With DFT (r2SCAN), we obtain for Ag2AsS3(001) surface in Cm, monoclinic a specific surface energy of 0.19 J m⁻².

Calculations on In2ZnGeN4 in Pmn21, orthorhombic with r2SCAN+rVV10 yield a ρ of 6.63 g cm⁻³, a signed distance to the hull of all other phases (positive above) of 21 meV atom⁻¹ and a crystal binding energy relative to isolated atoms of 4.03 eV per atom.

With hybrid DFT (HSE06), we obtain for Ga3Al5O12 in Pm a computed VBM–CBM gap of 5.39 eV.

With DFT (r2SCAN), we obtain for BaLi2GeS4(110) surface in I-42m, tetragonal a specific surface energy of 0.53 J m⁻².

Calculations on SnCu2BaTe4 in Ama2, orthorhombic with r2SCAN+rVV10 yield a ρ of 5.88 g cm⁻³, a signed distance to the hull of all other phases (positive above) of 22 meV atom⁻¹ and a crystal binding energy relative to isolated atoms of 3.63 eV per atom.

In experiments on AgNbO3 (phase not stated), the density is 6.8 g/cm³ (theoretical (X-ray) density). Calculations on AgNbO3 in R3c with DFT (r2SCAN) yield a ρ of 6.73 g cm⁻³, a signed distance to the hull of all other phases (positive above) of 15 meV atom⁻¹ and a crystal binding energy relative to isolated atoms of 5.64 eV per atom.

With r2SCAN+rVV10, we obtain for SnAs2S2 in R-3m, rhombohedral a shear modulus G of 22 GPa and an elastic modulus of 54 GPa.

With G0W0@r2SCAN, with spin-orbit coupling where it matters, at 300 K, we obtain for RhSCl in P63mc, hexagonal (start: r²SCAN, carriers: holes) a m*_DOS (holes, G0W0) of 3.97 m0.

Calculations on Ni4Co3LiSi14 in Immm, orthorhombic with DFT (r2SCAN) yield an atomic volume of 12.3 Å3/atom.

With DFT (r2SCAN), we obtain for ScZr3C3O in P4/mmm a ρ of 6.09 g cm⁻³, a signed distance to the hull of all other phases (positive above) of 67 meV atom⁻¹, a crystal binding energy relative to isolated atoms of 7.37 eV per atom and a density of states at the Fermi energy of 0.21 per eV per atom.

With DFT (r2SCAN), we obtain for VSnMgO3F3 in P21, monoclinic (remark: the magnetic order is undecided) a maximum magnetic moment on an individual atom of 1.48 μ_B, a saturation magnetization of 0.23 T and a FM stabilisation energy against the most favourable competing order of 0.0 meV per magnetic atom.

Calculations on MgNaRbCl4 in Pmc21, orthorhombic with DFT (r2SCAN) yield an enthalpy of formation of -2.17 eV per atom.

As measured, Cd2SiO4 (Fddd) has a bulk modulus of 119.5 GPa (thenardite structure, high-pressure structure refinement). With DFT (r2SCAN), we obtain for thenardite-type cadmium orthosilicate a bulk elastic modulus of 130 GPa.

Calculations on alpha-magnesium antimonide (temperature: 900, bands: hse06, carriers: holes, doping: 19) with AMSET without the carriers' screening of phonons (r2SCAN's bands fitted to HSE06's, with spin-orbit coupling) yield a Seebeck coefficient calculated with AMSET at 900 K and a hole concentration of 10¹⁹ cm⁻³ of 204 uV/K, a maximum p-type power factor at 900 K from AMSET of 7.7 μW/(cm K²), a maximum p-type power factor along the best axis at 900 K from AMSET of 10.3 μW/(cm K²), an AMSET peak σS² along the most favorable axis divided by σS² along the least favorable axis at equal p-type doping and 900 K of 2.4 and a figure of merit zT at 900 K and optimal hole doping, using an assumed value of κ_l of 0.42.

With Slack's formula on r2SCAN+rVV10's elastic constants, we obtain for BeSiS3 in C2221, orthorhombic a Slack-model lattice thermal conductivity κ_L at 300 K of 12.8 W m-1 K-1.

With perturbation theory (r2SCAN), we obtain for delafossite RhCuO2 in R-3m, rhombohedral (temperature: 600, bands: hse06, carriers: holes, doping: 21) a clamped-ion permittivity ε_∞ used for AMSET transport calculations of 9.7.

With DFT (r2SCAN), we obtain for Ti4Si2N7 in R-3m, rhombohedral an enthalpy of formation of -1.60 eV per atom.

With r2SCAN+rVV10, we obtain for the (10-12) surface of InTe in P63/mmc a specific surface energy of 0.40 J m⁻².

Calculations on W2SiS6 in P-3m1 (temperature: 300) with r2SCAN+rVV10 yield a max. principal κ_L (300 K, BTE, r2SCAN) of 124.33 W m-1 K-1, an isotopically pure average lattice thermal conductivity at 300 K (r2SCAN, BTE) of 104.29 W m-1 K-1, a relative weight of four-phonon processes in the scattering of heat-conducting phonons at 300 K (r2SCAN Boltzmann transport) of 5.0 %, a cutoff MFP giving half of the total lattice thermal conductivity at 300 K by the BTE with the r2SCAN meta-GGA of 269.8 nm, a κ_L along a at 300 K (BTE, r2SCAN) of 124.33 W m-1 K-1 and a lattice thermal cond. κ_latt ∥ b (T = 300 K, r2SCAN, Boltzmann eq.) of 124.33 W m-1 K-1.

With DFT (r2SCAN), we obtain for ScGd3O6 in P21/c, monoclinic (remark: without LO-TO splitting) a maximum zone-center phonon frequency (no LO-TO splitting) of 640 cm^-1.

Calculations on Sc4TlKTe8(001) surface in C2/m, monoclinic with DFT (PBEsol) yield a specific surface energy of 0.14 J m⁻².

Experiment gives NiFe (Fm-3m) a saturation magnetisation of 1.6 T (300 K, saturation flux density, quasi-static). Experiment gives NiFe (alloy, Fm-3m) an ordered moment of 2.6 μB (for Fe, neutron diffuse scattering). With OFR2, we obtain for tetrataenite (NiFe) a maximum magnetic moment on an individual atom of 2.71 μ_B, a saturation magnetization of 1.76 T, a magnitude of the spin polarisation P at the Fermi energy of 44 % and a FM stabilisation energy against the most favourable competing order of 93 meV per magnetic atom.

Calculations on Ba3Ti3O6(BO3)2 in P-62m with DD-r2SCANH with spin-orbit coupling yield a computed VBM–CBM gap of 4.49 eV.

With DFT (r2SCAN), we obtain for MgW2C3 in C2/m an enthalpy of formation of 0.13 eV per atom.